Simulation summary

Within HSE, Ti$_{3}$Si$_{5}$ (P$\bar{6}$2m, no. 189) is found to have a calculated E$_{g}$ of 0.00 eV.
Within r²SCAN, CV$_{2}$ (P$\bar{3}$m1, no. 164) is found to have a lowest zone-center optical phonon frequency (negative if imaginary) of 217.4 1/cm.
Within PBEsol+SOC, ZrCoPtZn (F$\bar{4}$3m, no. 216) (on the lattice of ZrCoNiZn) is found to have a net magnetic moment μ of 0.20 μ_B/atom.
ordered In$_{0.75}$Ga$_{0.25}$N (P3m1, no. 156) was studied in B1WC, where its calculated smallest direct gap equals 0.880 eV.
Heusler Co$_{2}$MnGa was studied in HSE12s (remark: doubtful), where its volume per atom equals 14.3 Å3/atom.
Within BEEF-vdW, WSSe (R3m, no. 160) (+1% biaxial strain in the (0001) plane) (remark: without LO-TO splitting) is found to have a highest phonon wavenumber at q = 0 (without LO–TO splitting) of 399 1/cm. In experiments on WSSe (Janus 2H-type monolayer, P3m1), the highest zone-centre phonon is 423 cm⁻¹ (monolayer, 10 K, Raman).
Mo$_{3}$Ru$_{5}$ (P$\bar{6}$m2, no. 187) was studied in r2SCAN-L (remark: doubtful: it includes the strain energy of another functional's geometry), where its ΔE$_{f}$ equals 0.07 eV per atom.
LuHAt2 (P63/mmc) was studied in rVV10 (remark: without LO-TO splitting), where its highest phonon wavenumber at q = 0 (without LO–TO splitting) equals 843 1/cm.
Within r²SCAN, SrLaZn$_{2}$Sb$_{2}$ (P$\bar{3}$m1, no. 164) is found to have a density ρ of 6.099 g/cm^3, an average nearest-neighbour interatomic distance of 2.875 Å, a cell length a of 4.443 Å, a lattice constant c of 9.569 Å and an average distance from the Zn site to its 3 nearest neighbors of 2.685 Å.
Cd2Be2S3Se (Pmm2) was studied in r²SCAN (remark: doubtful), where its hole effective mass (harmonic mean over directions) equals 0.472 m₀.
Within MACE-MPA-0 (machine-learned potential), LaIn2Al2 (I4/mmm) is found to have a highest phonon frequency at q = 0 for the cell used in the calculation of 243.9 1/cm.
Within LDA, Ga$_{5}$N$_{2}$PAs$_{2}$ (Cm, no. 8) (remark: doubtful: it includes the strain energy of another functional's geometry) is found to have a ΔE$_{f}$ of -0.31 eV per atom.